Simulation summary

DFT (LDA) gives monoclinic germanium(IV) oxide in C2/c, #15 a mean atomic volume of 14 Å3/atom. When GeO2 (P42/mnm) is measured, the volume is 9.20 Å³/atom (diffraction).

MACE-MPA-0 (machine-learned potential) gives Zr4Co7Ge6 in Im-3m a mean atomic volume of 15 Å3/atom.

DFT (r2SCAN) gives monoclinic silver indium tungsten oxide in P2/c, #13 a mean atomic volume of 13 Å3/atom. In the lab, it shows a volume of 12.95 Å³/atom (diffraction).

PBE+D3(BJ) predicts that orthorhombic silver aluminum ditelluride in Amm2, #38 has a mean atomic volume of 26 Å3/atom. As measured, AgAlTe2 (I-42d) has a volume of 29.31 Å³/atom (diffraction).

DFT (PBEsol) predicts that cubic antiperovskite lithium oxide chloride (under biaxial strain of +0.75% in the (111) plane) has a mean atomic volume of 11 Å3/atom.

DFT (PBE) predicts that orthorhombic Pb8AuPd in C222, #21 has a mean atomic volume of 29 Å3/atom.

DFT (PBEsol) gives BaPbTi2O6 in Pmm2 (-3% biaxial strain in the (001) plane) a mean atomic volume of 13 Å3/atom.

MACE-MPA-0 (machine-learned potential) gives MnCoPdNi in Pmmm (+0.5% biaxial strain in the (001) plane) a mean atomic volume of 13 Å3/atom.

PET-OMAD-S (machine-learned potential) gives trigonal Mo3WN4 in P-3m1, #164 (under biaxial strain of +1% in the (0001) plane) a mean atomic volume of 10 Å3/atom.

PET-OMat-S (machine-learned potential) predicts that In2O in Pn-3m (at 2 GPa) has a mean atomic volume of 22 Å3/atom.

AM05 predicts that trigonal MoTiCN in P3m1, #156 (uniaxially strained by +0.5% along [1-100]) has a mean atomic volume of 10 Å3/atom.

PET-OMat-S (machine-learned potential) predicts that orthorhombic Ni2GeSi in Pmm2, #25 has a mean atomic volume of 12 Å3/atom.